First-principles data

Q: What does DFT-LDA give for CsRb in P4/mmm (+2% biaxial strain in the (100) plane)?
A: The volume is 92.0 Å³/atom.

Q: What does PET-OMAD-S (machine-learned potential) give for Ba2 N4 Sc1 V1 in P4mm, tetragonal ((100) biaxial strain, ε = -3.6%)?
A: The volume is 15.3 Å³/atom.

Task: estimate the MACE-MPA-0 (machine-learned potential) result for Au2PdSn2Sb in P-4m2.
Answer: volume 23.8 Å³/atom

Task: estimate the GFN1-xTB (tight binding) result for ordered MoS1.75Se0.25 in Pm, monoclinic (remark: doubtful: it relaxed to a cell whose proportions differ from the given one's by over 8%).
Answer: volume 18.2 Å³/atom

Q: What does GGA-PBEsol give for B2 rubidium chloride ((110) biaxial strain, ε = +1.2%)?
A: The volume is 29.8 Å³/atom.
In the lab, unstrained RbCl (Fm-3m) shows a volume of 35.63 Å³/atom (diffraction).

Task: estimate the PET-OMat-S (machine-learned potential) result for Cr1 Mo1 Sb4 in P2, monoclinic.
Answer: volume 23.4 Å³/atom

Q: What does SevenNet-0 (machine-learned potential) give for Ge1 Si6 in R3m, rhombohedral?
A: The volume is 20.8 Å³/atom.

Task: estimate the MACE-MPA-0+D3(BJ) (machine-learned potential) result for Ge2 O8 Ti1 Zr1 in P2, monoclinic ((001) biaxial strain, ε = -0.75%).
Answer: volume 11.8 Å³/atom

Q: What does GGA-PBE give for B19′ NiTi ((010) biaxial strain, ε = -1.5%)?
A: The volume is 13.6 Å³/atom.
As measured, unstrained NiTi (P21/m) has a volume of 13.73 Å³/atom (diffraction).

Task: estimate the GGA-PBEsol result for Cr3 Li1 O8 in Pnnm, orthorhombic (uniaxially strained by +1% along [001]) (remark: not the ground state).
Answer: volume 11.6 Å³/atom

Q: What does LAK give for L10 platinum manganese (remark: doubtful: it relaxed to a cell whose proportions differ from the given one's by over 8%)?
A: The volume is 15.5 Å³/atom.
As measured, it has a volume of 13.79 Å³/atom (diffraction).

Task: estimate the GGA-PBE result for Br1 Cl1 O6 Rb2 in Cm, monoclinic.
Answer: volume 18.4 Å³/atom

Task: estimate the PET-OMat-S (machine-learned potential) result for B1 Sc3 Sn1 in Pm-3m, cubic.
Answer: volume 20.2 Å³/atom
Measurements on it find a volume of 19.10 Å³/atom (diffraction).

Task: estimate the GGA-PBE result for ordered W0.5Mo0.5N in P3m1, trigonal.
Answer: volume 10.2 Å³/atom

Q: What does rev-vdW-DF2 give for Mg1 O2 Sn1 in P4mm, tetragonal?
A: The volume is 18.0 Å³/atom.

Task: estimate the SevenNet-l3i5 (machine-learned potential) result for Ga1 In1 O5 Zn2 in P63/mmc, hexagonal ((0001) biaxial strain, ε = +4.5%).
Answer: volume 12.8 Å³/atom

Q: What does PET-OMAD-S (machine-learned potential) give for Cd1 S1 Se1 Zn1 in P3m1, trigonal?
A: The volume is 23.5 Å³/atom.

Q: What does GGA-PBEsol give for ordered In0.5Ga1.5O3 in Cm, monoclinic (pressure: 4.5 GPa)?
A: The volume is 10.7 Å³/atom.

Task: estimate the GGA-PBE result for Ge2 S2 Sc2 Te3 in Cm, monoclinic (pressure: 6 GPa).
Answer: volume 23.6 Å³/atom

Q: What does PBE+D3(BJ) give for indium phosphide?
A: The volume is 25.5 Å³/atom.
In the lab, InP (F-43m) shows a volume of 25.41 Å³/atom (diffraction).

Task: estimate the PBE+D3 result for Al2 As1 B2 N2 P1 in P-6m2, hexagonal.
Answer: volume 15.4 Å³/atom

Task: estimate the r2SCAN+D4 result for AlB2P3 in P-6m2.
Answer: volume 16.2 Å³/atom

Q: What does RPBE give for B1 In1 N4 Sc2 in Cm, monoclinic (remark: doubtful: this method may have relaxed the cell to another structure than the given one)?
A: The volume is 15.1 Å³/atom.

Q: What does SevenNet-l3i5 (machine-learned potential) give for Ti3SnO8 in C2/m?
A: The volume is 11.2 Å³/atom.

Task: estimate the r²SCAN result for Al1 La1 Si1 in I41md, tetragonal.
Answer: volume 22.9 Å³/atom

Q: What does GFN1-xTB (tight binding) give for As7 Ga6 In1 in R3m, rhombohedral?
A: The volume is 24.2 Å³/atom.

Task: estimate the GGA-PBE result for ordered Sn0.25Ge0.375Si0.375 in Pm, monoclinic ((001) biaxial strain, ε = +1.2%).
Answer: volume 25.8 Å³/atom

Task: estimate the revPBE result for NbN in Fm-3m.
Answer: volume 10.9 Å³/atom
Experimentally, it has a volume of 10.57 Å³/atom (diffraction).

Q: What does PET-OMat-S+D3(BJ) (machine-learned potential) give for sodium chloride in P63/mmc, hexagonal (initial structure: wurtzite)?
A: The volume is 26.5 Å³/atom.
In the lab, NaCl (Fm-3m) shows a volume of 22.42 Å³/atom (295 K, diffraction).

Task: estimate the MEAM (force field) result for L12 Ni3Mn in Pm-3m (-1% biaxial strain in the (111) plane).
Answer: volume 11.1 Å³/atom
As measured, unstrained Ni3Mn (Pm-3m) has a volume of 11.60 Å³/atom (diffraction).

Q: What does GGA-PBEsol give for CuAu-ordered copper indium diselenide (pressure: 1.5 GPa)?
A: The volume is 23.6 Å³/atom.
Measurements on CuInSe2 (I-42d) at ambient pressure find a volume of 24.30 Å³/atom (293 K, diffraction).

Q: What does Tersoff (force field) give for ordered Ge0.25Si0.75 in R3m, rhombohedral ((0001) biaxial strain, ε = +0.75%)?
A: The volume is 20.9 Å³/atom.